Calculated properties

Formula & Symmetry & System & Functional & Remark & Result & expt. \\
\hline
Ni5Cd4Ga & P4/m & - & LDA & - & density of states N(E) averaged over approximately EF ± 0.2 eV 0.591 states/eV per atom & - \\
NbAl & I41/amd & - & WC & - & density of states N(E) averaged over approximately EF ± 0.2 eV 0.573 states/eV per atom; average band velocity magnitude at EF 4.276 10⁵ m/s & - \\
ZrSnS2Se2 & P2/m & +1.5% biaxial strain in the (100) plane & PBE+D3(BJ) & doubtful: the average over energy may be far from the value at the Fermi level itself, and can even change the other way & density of states N(E) averaged over approximately EF ± 0.2 eV 0.200 states/eV per atom & - \\
TiPdPt2Si3Ge & Pm & -1.5% uniaxial strain along [001] & BLYP & - & density of states N(E) averaged over approximately EF ± 0.2 eV 0.501 states/eV per atom & - \\
ordered Nb0.5Ta0.5S2 & R3m & at 1.5 GPa & vdW-DF-C09 & - & density of states N(E) averaged over approximately EF ± 0.2 eV 0.799 states/eV per atom & - \\
TiWRu3Ni3 & Pmm2 & - & rSCAN & - & density of states N(E) averaged over approximately EF ± 0.2 eV 0.911 states/eV per atom & - \\
TaV3C4 & P-6m2 & on the lattice of TaNb3C4 & LDA & - & density of states N(E) averaged over approximately EF ± 0.2 eV 0.729 states/eV per atom & - \\
rutile CrO2 & - & - & PBEsol & - & density of states N(E) averaged over approximately EF ± 0.2 eV 0.250 states/eV per atom; spin polarization around the Fermi energy 99.99 %; largest single-site spin moment (m_max) 2.064 μB & - \\
FeCo3PtNi3 & Pmm2 & +1.2% uniaxial strain along [010] & PBEsol & - & density of states N(E) averaged over approximately EF ± 0.2 eV 1.034 states/eV per atom; spin polarization around the Fermi energy -67.47 %; largest single-site spin moment (m_max) 2.516 μB; energy relative to the unstrained structure 1.692 meV atom⁻¹; σ (uniaxial, tension positive) 4.085 GPa & - \\
Si4C3Ge & Cm & - & revPBE & - & density of states N(E) averaged over approximately EF ± 0.2 eV 0.109 states/eV per atom & - \\
LiAgFeTe2 & C2/m & - & LDA & not the ground state & density of states N(E) averaged over approximately EF ± 0.2 eV 1.050 states/eV per atom; spin polarization around the Fermi energy -71.60 %; largest single-site spin moment (m_max) 2.726 μB & - \\
ordered Ta1.5Nb1.5Si2 & Amm2 & -1.6% biaxial strain in the (001) plane & r2SCAN & - & density of states N(E) averaged over approximately EF ± 0.2 eV 0.581 states/eV per atom; energy relative to the unstrained structure 10.32 meV atom⁻¹; mean in-plane stress σ∥ (positive = tensile) -6.674 GPa & - \\
Ti4CN3 & C2/m & +1.6% uniaxial strain along [100], other dimensions held & LAK & - & density of states N(E) averaged over approximately EF ± 0.2 eV 0.353 states/eV per atom & - \\
CoAl6 & I4/mmm & - & LDA & - & density of states N(E) averaged over approximately EF ± 0.2 eV 0.432 states/eV per atom & - \\
LaFe2P2 & I4/mmm & - & revPBE & - & density of states N(E) averaged over approximately EF ± 0.2 eV 0.733 states/eV per atom & - \\
TiIrCo2Si4 & Pm & - & PBE & - & density of states N(E) averaged over approximately EF ± 0.2 eV 0.708 states/eV per atom & - \\
PtNi5 & Pmmm & -2% uniaxial strain along [001] & PBEsol & - & density of states N(E) averaged over approximately EF ± 0.2 eV 1.661 states/eV per atom; spin polarization around the Fermi energy -75.68 %; largest single-site spin moment (m_max) 0.686 μB & - \\
CoNiTe2 & P-3m1 & at 5 GPa & LDA & - & density of states N(E) averaged over approximately EF ± 0.2 eV 0.747 states/eV per atom; average band velocity magnitude at EF 3.461 10⁵ m/s & - \\
TaSi4C3Ge2 & P3m1 & at 1 GPa & r2SCAN & - & density of states N(E) averaged over approximately EF ± 0.2 eV 0.272 states/eV per atom & - \\
TiMoS4 & P-6m2 & - & LDA & doubtful & density of states N(E) averaged over approximately EF ± 0.2 eV 0.222 states/eV per atom & - \\
L21 CrCo2Al & - & +1% biaxial strain in the (111) plane & PBEsol & - & density of states N(E) averaged over approximately EF ± 0.2 eV 0.978 states/eV per atom; average band velocity magnitude at EF 1.261 10⁵ m/s; spin polarization around the Fermi energy 99.35 %; largest single-site spin moment (m_max) 1.505 μB; energy relative to the unstrained structure 3.241 meV atom⁻¹; mean in-plane stress σ∥ (positive = tensile) 4.612 GPa & - \\
AuTe2I & Pmma & - & r2SCAN & doubtful & density of states N(E) averaged over approximately EF ± 0.2 eV 0.094 states/eV per atom & - \\
Fe2AlB2 MAB phase & - & - & PBEsol & - & density of states N(E) averaged over approximately EF ± 0.2 eV 0.504 states/eV per atom; spin polarization around the Fermi energy -10.71 %; largest single-site spin moment (m_max) 1.163 μB & ordered moment 1.22 μB (for Fe, 5 K, SQUID saturation magnetization per Fe atom) \\
ordered Ba0.5Ca0.5Sb2 & Pm & +1.6% biaxial strain in the (001) plane & PBE & doubtful & density of states N(E) averaged over approximately EF ± 0.2 eV 0.230 states/eV per atom & - \\
LiHgH2 & P4/mmm & at 10 GPa & PBEsol & - & density of states N(E) averaged over approximately EF ± 0.2 eV 0.125 states/eV per atom & - \\
Zr6AgGa2 & P-62m & on the lattice of Zr6CoGa2 & revPBE & - & density of states N(E) averaged over approximately EF ± 0.2 eV 1.007 states/eV per atom & - \\
Rh3Ag3Sb2 & P4mm & on the lattice of Co3Ag3Sb2 & PBEsol & - & density of states N(E) averaged over approximately EF ± 0.2 eV 0.542 states/eV per atom & - \\
ordered NbAs0.5P0.5 & Imm2 & - & PBEsol & - & density of states N(E) averaged over approximately EF ± 0.2 eV 0.168 states/eV per atom & - \\
NbMo2CrN4 & P2/m & -1.5% biaxial strain in the (100) plane & LDA & - & density of states N(E) averaged over approximately EF ± 0.2 eV 0.549 states/eV per atom; largest single-site spin moment (m_max) 0.000 μB & - \\
Pt6GeSi2 & P-62m & +2% biaxial strain in the (0001) plane, other dimensions held & PW91 & - & density of states N(E) averaged over approximately EF ± 0.2 eV 0.223 states/eV per atom & - \\
Au3Cu3Sn2 & R-3m & - & PBE & - & density of states N(E) averaged over approximately EF ± 0.2 eV 0.267 states/eV per atom & - \\
ZrNb2MoN4 & P-3m1 & +2% biaxial strain in the (11-20) plane, other dimensions held & LDA & - & density of states N(E) averaged over approximately EF ± 0.2 eV 0.374 states/eV per atom & - \\